With BEEF-vdW, we obtain for TiS [Cmcm] a density of states N(E) averaged over approximately E_F ± 0.4 eV of 0.648 states/eV per atom.
In experiments on HfS0.5Se1.5 (alloy, P-3m1), the band gap is 1.35 eV (300 K, optical absorption edge). Calculations on ordered HfS0.5Se1.5 [P-3m1, #164] with HSE06 hybrid DFT yield a calculated VBM–CBM gap of 1.23 eV.
With HSEsol, we obtain for the strontium palladium hydride SrPdH4 [Immm, #71] (+3% shear strain between [001] and [100]) a lowest zone-center optical phonon frequency (negative if imaginary) of 109.5 cm^-1.
Calculations on the francium barium fluoride FrBaF3 [R3c, #161] with PBE0+SOC yield a lowest zone-center optical phonon frequency (negative if imaginary) of 29.83 cm^-1.
Calculations on NbF2Cl2 [P2/c, #13] (at 4.5 GPa) with rVV10 yield a mean atomic volume of 17.4 Å3/atom.
With r2SCAN meta-GGA, we obtain for Rb2HfBr4I2 [C2/m, #12] (+1.2% uniaxial strain along [010]) (remark: without LO-TO splitting) a top zone-centre optical mode of 195 cm^-1.
With rVV10, we obtain for I2Br [C2, #5] a mean atomic volume of 39.4 Å3/atom.
Calculations on VTiSn2C4 [P3m1] with optB86b-vdW (remark: doubtful: it includes the strain energy of another functional's geometry) yield a formation energy from the elements of 0.46 eV/atom.